## V4NiPd (Cmmm), -1.5% biaxial strain in the (001) plane
DFT (PBEsol) results
lowest q = 0 optical phonon frequency ν_opt (minus sign if imaginary): 114.5 cm-1

## Na2MgI4 (I4/mmm)
PET-MAD-S 1.6 (machine-learned potential) results
remark: without LO-TO splitting
highest Γ-point phonon frequency: 216 cm-1

## Sr2Zn2In2Cd3Ga (C2)
rev-vdW-DF2 results
remark: doubtful: it includes the strain energy of another functional's geometry
formation energy: -0.30 eV atom⁻¹

## RuAu (Fddd)
PBEsol+DMFT results
computed VBM–CBM gap: 0.00 eV

## Au2AgSn (Pm)
DFT (PBEsol) results
formation energy: -0.07 eV atom⁻¹

## alpha-calcium fluoride, uniaxial strain ε = +1.5% along [110]
CAM-B3LYP results
computed Eg (direct): 12.83 eV
measured: unstrained CaF2 (fluorite, Fm-3m): smallest direct gap = 11.7 eV (single crystal, Γ15-Γ1 interband transition, above exciton peak, reflection spectra)

## NaHg2GaS4 (I-42m)
r2SCAN+D3(BJ)+SOC results
formation energy: -0.74 eV atom⁻¹

## ScLa2 (I4/mmm)
DFT-LDA results
average volume per atom: 29.0 Å³/atom

## Ga5Al3Sb8 (Amm2)
r2SCAN meta-GGA results
computed VBM–CBM gap: 0.89 eV

## 15R-silicon carbide, uniaxial strain ε = -1.6% along [11-20]
HSE06 hybrid DFT results
lowest q = 0 optical phonon frequency ν_opt (minus sign if imaginary): 168.0 cm-1

## Ta2W2MoN5 (P3m1), uniaxial strain ε = +0.8% along [0001]
PET-OMat-S (machine-learned potential) results
energy difference ΔE with respect to the unstrained lattice: 0.983 meV per atom
uniaxial tensile stress (negative in compression): 3.520 GPa

## Li3UO4 (I4/mmm), uniaxial strain ε = +1% along [100]
PET-OMat-S (machine-learned potential) results
average volume per atom: 10.7 Å³/atom

## Rb2CdThSe4 (P2/m)
DFT (PBEsol) results
bulk modulus B0: 35 GPa

## Ca3GeO (Imma)
DFT (PBEsol) results
average volume per atom: 20.4 Å³/atom
measured: Ca3GeO (Pm-3m): volume = 21.14 Å³/atom (diffraction)

## Y3BiO4Se2 (Amm2)
HSE06 hybrid DFT results
average distance from Y to its 4 nearest neighbors: 2.231 Å

## Ga4NP2Sb (P3m1), uniaxial strain ε = -2% along [1-100]
DFT (PBEsol) results
average volume per atom: 19.5 Å³/atom

## Ti2CSi (P63/mmc), +1.5% biaxial strain in the (0001) plane
optB86b-vdW results
remark: doubtful
N(E) within ~0.2 eV of EF: 0.402 states/eV per atom

## ScSb2Se2S2Br (C2/m), +2% [010] uniaxial strain, lateral dimensions fixed
DD-r2SCANH results
computed VBM–CBM gap: 1.93 eV

## Mg3VO4 (P2/c), -1.2% (100) biaxial strain
PET-OMat-S (machine-learned potential) results
energy difference ΔE with respect to the unstrained lattice: 3.166 meV per atom
mean in-plane stress σ∥ (positive = tensile): -4.244 GPa

## Sc2Se (P63/mmc)
r2SCAN meta-GGA results
resistivity ρ at 300 K: 101.7 μΩ-cm

## NaGaSi (P63/mmc)
MS2 results
remark: doubtful: it includes the strain energy of another functional's geometry
formation energy: 0.02 eV atom⁻¹

## Fr2Rb2CuAg3Te4 (Cm)
DFT (PBEsol) results
bulk modulus B0: 28 GPa

## Ni5Ag3 (Cmmm)
PET-OMat-S (machine-learned potential) results
average volume per atom: 13.3 Å³/atom

## rutile-type ruthenium(IV) oxide, +3% biaxial strain in (110), no Poisson relaxation
r2SCAN meta-GGA results
average nearest-neighbour interatomic distance: 1.970 Å
minimum first-shell distance around O: 1.944 Å
distance from oxygen to the furthest atom in its first coordination sphere: 2.040 Å

## Ti3Fe2Ga (P4/mmm)
AM05 results
N(E) within ~0.2 eV of EF: 0.718 states/eV per atom

## Mg3Zn2CdCl6 (C2/m)
rVV10 results
remark: doubtful: it includes the strain energy of another functional's geometry
formation energy: -1.37 eV atom⁻¹

## ScGaAlN3 (P3m1)
DFT (PBEsol) results
Debye temperature from elastic constants: 807.2 K

## CaAlInO4 (P21/m)
DD-r2SCANH results
computed VBM–CBM gap: 5.85 eV

## GaIn2B2N5 (Cm)
r2SCAN+D3(BJ) results
remark: doubtful
harmonic mean of the directional hole effective masses: 0.378 m₀

## MgMnTeO6 (P312)
PBEsol+SOC results
remark: not the ground state
magnetization M: 0.33 μB per atom

## ZnSbInS4 (Imma)
HSE06 hybrid DFT results
computed VBM–CBM gap: 0.93 eV

## orthorhombic germanium monosulfide, +1.6% [001] uniaxial strain, lateral dimensions fixed
rVV10 results
remark: without LO-TO splitting
highest Γ-point phonon frequency: 310 cm-1